First-principles data

Within PBEsol, delta-tungsten mononitride (No. 187) is found to have an atomic volume of 10.1 Å³/atom. Experimentally, it has a volume of 10.23 Å³/atom (diffraction). Within PBE, Fe2Co4InSi (No. 166) is found to have an atomic volume of 12.3 Å³/atom. ordered Ga0.5Al0.5As (No. 156) (17% unlike-species pairs, P3m1 ordering) was studied in PBEsol, where its atomic volume equals 22.8 Å³/atom. Within LDA, Sc2AlN3 (No. 119) is found to have an atomic volume of 12.6 Å³/atom. ordered GaTe0.5Se0.5 (No. 164) (+1.5% [1-100] uniaxial strain) was studied in PBE+D3(BJ), where its atomic volume equals 27.5 Å³/atom. ordered Cd0.5Zn0.5HfO3 (No. 146) was studied in r²SCAN, where its atomic volume equals 12.3 Å³/atom. Within SevenNet-0 (machine-learned potential), LaTaO4 (lanthanum tantalate) (No. 115) is found to have an atomic volume of 12.5 Å³/atom. As measured, LaTaO4 (Cmc21) has a volume of 13.61 Å³/atom (diffraction). SnC (P63mc) was studied in CHGNet 0.3.0 (machine-learned potential), where its atomic volume equals 16.5 Å³/atom. Within PET-OMat-S (machine-learned potential), HfTi2N3 (Immm) (-2.4% uniaxial strain along [100]) is found to have an atomic volume of 10.3 Å³/atom. LaLuO3 (lanthanum lutetium oxide) (No. 156) was studied in PBE, where its atomic volume equals 15.0 Å³/atom. V2AlO4 (No. 74) was studied in PBEsol, where its atomic volume equals 10.1 Å³/atom. Experiment gives V2AlO4 (Fd-3m) a volume of 9.82 Å³/atom (diffraction). Within PBEsol, ordered In0.125Ga0.625Sc0.25N (No. 111) (+2% [001] uniaxial strain) is found to have an atomic volume of 12.6 Å³/atom. NbVO5 (Pmn21) was studied in PBEsol, where its atomic volume equals 13.1 Å³/atom. delafossite ScCuO2 (No. 166) (at 1.5 GPa) was studied in PBEsol, where its atomic volume equals 12.5 Å³/atom. Experimentally, ScCuO2 (R-3m) at ambient pressure has a volume of 12.75 Å³/atom (diffraction). Co2AgPd (No. 10) (spin polarization neglected) was studied in PBE, where its atomic volume equals 13.6 Å³/atom. Within GFN1-xTB (tight binding), AlB4N5 (No. 160) (-2% biaxial strain parallel to (10-10)) is found to have an atomic volume of 6.7 Å³/atom. GeSi11 (No. 8) was studied in PET-MAD-S 1.6 (machine-learned potential), where its atomic volume equals 20.4 Å³/atom. Within SevenNet-l3i5 (machine-learned potential), ordered In0.25Ga0.25Al0.5P (No. 160) is found to have an atomic volume of 22.1 Å³/atom. Within PBEsol, TmZrSb (No. 139) (+3.6% [110] uniaxial strain) is found to have an atomic volume of 25.4 Å³/atom. NaNbO3 (Pm-3m) was studied in PBE, where its atomic volume equals 12.6 Å³/atom. Experimentally, it has a volume of 12.24 Å³/atom (diffraction). CrVTe4 (No. 10) was studied in LDA, where its atomic volume equals 24.0 Å³/atom. BiNiO3 (bismuth nickelate) (No. 161) (-1% biaxial strain parallel to (0001)) was studied in PBEsol, where its atomic volume equals 11.0 Å³/atom. Within PBEsol, antiperovskite tetracobalt nitride (opposite spins on successive (111) layers) is found to have an atomic volume of 9.7 Å³/atom. Mg2InAlO5 (No. 194) was studied in r2SCAN+D4, where its atomic volume equals 11.2 Å³/atom. ordered K0.6Na0.4Br (No. 139) was studied in r²SCAN, where its atomic volume equals 32.5 Å³/atom. Si7C3 (No. 44) (at 16 GPa) was studied in PET-OMat-S (machine-learned potential), where its atomic volume equals 11.9 Å³/atom. Within SevenNet-0 (machine-learned potential), wurtzite zinc selenide (No. 186) is found to have an atomic volume of 23.7 Å³/atom. Experimentally, it has a volume of 22.39 Å³/atom (diffraction). Within PET-OMat-S (machine-learned potential), Na2MgSn (No. 194) is found to have an atomic volume of 28.1 Å³/atom. When it is measured, the volume is 27.85 Å³/atom (293 K, diffraction). Within PBE+D3(BJ), CdPTe3 (No. 12) is found to have an atomic volume of 29.9 Å³/atom. TaW5N6 (No. 6) (+1.6% biaxial strain parallel to (001)) was studied in PBE, where its atomic volume equals 10.7 Å³/atom. Within PBEsol, ZrTiNbN3 (No. 156) is found to have an atomic volume of 10.5 Å³/atom. Within revTPSS, rock-salt vanadium carbide (No. 225) (at 3 GPa) is found to have an atomic volume of 8.8 Å³/atom. Experiment gives VC (Fm-3m) at ambient pressure a volume of 9.14 Å³/atom (diffraction).